Computed values

## C, sheet, two layers, parallel, C over C
PBEsol results
remark: doubtful
work function Φ: 4.3 eV

## AlInGa4P6 (P3m1), 1 + 1 superlattice
MACE-MPA-0 (machine-learned potential) results
formation energy: -0.4 eV atom⁻¹

## HfZrCoP (P-1), 2 + 2 superlattice
PBE results
average distance from Hf to its 7 nearest neighbors: 2.732 Å

## InS, two-dimensional crystal, two layers, parallel, S over S
HSE06 results
valence band maximum below the vacuum level: 6.7 eV

## TaSnSe2S2 (P2/m), 2 + 2 superlattice
PBE+D3(BJ) results
density: 6.232 g cm⁻³
mean nearest-neighbour distance: 2.531 Å
lattice parameter a: 6.665 Å
unit cell dimension b: 3.594 Å
lattice constant c: 11.61 Å
conventional-cell β: 91.22 deg

## TaNbSi2C4 (P3m1), 1 + 1 superlattice
PBEsol results
density: 6.459 g cm⁻³
mean nearest-neighbour distance: 1.954 Å
lattice parameter a: 3.187 Å
lattice constant c: 11.05 Å
average distance from Nb to its 4 nearest neighbors: 2.074 Å
average distance from Ta to its 4 nearest neighbors: 2.065 Å

## WSSe, two-dimensional crystal, two layers, turned 180°, S over W
PBE+D3(BJ) results
remark: doubtful
EA: 3.3 eV

## RbCl (Pm-3m)
PBE results
modulus of rigidity (Hill average): 8.72 GPa
Hill Young's modulus EH: 22.35 GPa
elastic stiffness c11: 39.96 GPa
elastic stiffness c12: 5.54 GPa
elastic stiffness c44: 5.33 GPa
Poisson's ratio (Voigt–Reuss–Hill average): 0.281
experiment: RbCl (NaCl structure, Fm-3m): Young's modulus = 19.73 GPa (polycrystal, 298 K, Voigt-Reuss-Hill average of single-crystal constants, from single-crystal elastic constants); RbCl (rock salt, Fm-3m): shear modulus = 7.69 GPa (300 K, Hill average of single-crystal elastic constants, resonance), Poisson's ratio = 0.299 (298 K, Hill average from single-crystal stiffnesses, ultrasonic pulse)

## LaYRh2As2 (Imm2), 1 + 1 superlattice
LDA results
remark: doubtful: it includes the strain energy of another functional's geometry
formation energy: -1.1 eV atom⁻¹

## TiS2, two-dimensional crystal, two layers, parallel, S over Ti
PBE+D3(BJ) results
lattice parameter a: 3.365 Å
mean nearest-neighbour distance: 2.414 Å
vertical distance between the top and bottom atoms: 8.692 Å
vertical separation of the two layer centers: 5.821 Å

## CuGaSeS (P-4), 2 + 2 superlattice
PET-OMAD-S (machine-learned potential) results
formation energy: -0.5 eV atom⁻¹

## Ag2In5Sn (P4mm)
r2SCAN results
density: 7.983 g cm⁻³
mean nearest-neighbour distance: 3.071 Å
lattice parameter a: 3.222 Å
lattice constant c: 18.21 Å
average distance from Ag to its 12 nearest neighbors: 3.091 Å

## InScSTe2, two-dimensional crystal, two layers, turned 180°, S over In
HSEsol results
calculated direct band gap: 1.188 eV

## cubic perovskite BaPbO3
r2SCAN results
remark: doubtful
mean density of states in a window of roughly ±0.4 eV centred on EF: 0.096 states/eV per atom

## ScAlN2 (P4/mmm)
PBEsol results
mean atomic volume: 10 Å³/atom

## WSeTe, sheet, two layers, parallel, Te over Se
vdW-DF-C09 results
remark: doubtful
EA: 4.7 eV

## GaS, two-dimensional crystal, two layers, turned 180°, S over a hollow
LDA results
valence band maximum below the vacuum level: 6.1 eV

## PdNiSi2 (Pmmn)
PBEsol results
mean density of states in a window of roughly ±0.4 eV centred on EF: 0.279 states/eV per atom

## AlGaAs2 (P3m1), 2 + 2 superlattice
PW91 results
mean atomic volume: 24 Å³/atom

## MoNi3 (Pmmn)
r2SCAN results
mean atomic volume: 12 Å³/atom
experiment: volume = 11.90 Å³/atom (diffraction)

## La2AlGaO6 (P4/mmm), 1 + 1 superlattice
PBEsol results
electron effective mass: 0.54 m₀

## TiGeSi (F222)
PBE results
formation energy: -0.5 eV atom⁻¹

## Ca4AsPO (I4mm), 1 + 1 superlattice
PW91 results
electron effective mass: 0.27 m₀

## AlGaP2 (P-4m2), 2 + 2 superlattice
GFN1-xTB (tight binding) results
mean atomic volume: 22 Å³/atom

## SnSe2, two-dimensional crystal, two layers, parallel, Se over Sn
r2SCAN+D3(BJ) results
lattice parameter a: 3.822 Å
mean nearest-neighbour distance: 2.711 Å
vertical distance between the top and bottom atoms: 9.530 Å
vertical separation of the two layer centers: 6.379 Å

## EuCd2SbAs (P3m1), 1 + 1 superlattice
MACE-MPA-0 (machine-learned potential) results
bulk modulus B: 45 GPa

## Li2BrCl (R-3m), 1 + 1 superlattice
PBE results
density: 2.823 g cm⁻³
mean nearest-neighbour distance: 2.646 Å
lattice parameter a: 3.775 Å
lattice constant c: 18.48 Å
average distance from Cl to its 6 nearest neighbors: 2.623 Å
average distance from Br to its 6 nearest neighbors: 2.716 Å

## WMoSe2Te2 (P3m1)
r2SCAN+rVV10 results
electron effective mass: 0.52 m₀

## GeSSe, two-dimensional crystal, two layers, turned 180°, S over Ge
PBEsol+D3 results
remark: doubtful
work function Φ: 5.7 eV

## MoWS3Se (P3m1), 1 + 1 superlattice
GW (G₀W₀@PBE) results
remark: doubtful
calculated E_gap: 1.2 eV

## Ge2SbScSe5, two-dimensional crystal, two layers, parallel, Se over Se
LDA results
interlayer binding energy of the bilayer: 0.118 J/m^2

## Ta2Nb2Si3Ge (Pm)
PBEsol results
mean atomic volume: 16 Å³/atom